| Formula | Space group | Case | Method | Theoretical widest band gap in the vicinity of the Fermi level [eV] | Theoretical HOMO-LUMO gap [eV] | observed |
|---|---|---|---|---|---|---|
| rhombohedral Ga₅AlN₅P | No. 146 | neutral P on the N site (site 3 of 3), 24-atom cell | PBEsol | 0.726 | 0.726 | - |
| cubic Ca₃PbF₈ | No. 221 | Cl substituting for F, 1 in 16 | HSE06@PBE | 6.293 | 6.293 | - |
| InAlSb2 | P3m1 | Zn substituting for In, 25% Zn | LDA | 0.552 | 0.000 | - |
| InGa4As5 | R3m | Hg substituting for Ga (site 1 of 4), 1 in 16 | r2SCAN+D4 | 0.307 | 0.000 | Ga0.8In0.2As (alloy, F-43m): band gap = 1.13 eV (film, 300 K, direct; epitaxial single crystal on (100) GaAs, n = 1e17-1e18 cm-3, electroreflectance) |
| stishovite (SiO2) | P42/mnm | - | HSE03 | 6.580 | 6.580 | optical gap = 8.75 eV (single crystal, 290 K, optical absorption threshold) |
| spinel CdAl2O4 | Fd-3m | neutral Al vacancy, 28-atom cell | PBE | 2.216 | 0.000 | - |
| indium monosulfide (InS) | - | I substituting for S in a sheet, 1 in 18 | PBE+D3(BJ) | 1.791 | 0.000 | - |
| monoclinic sodium germanate (Na₂GeO₃) | No. 8 | - | LDA | 2.954 | 2.954 | - |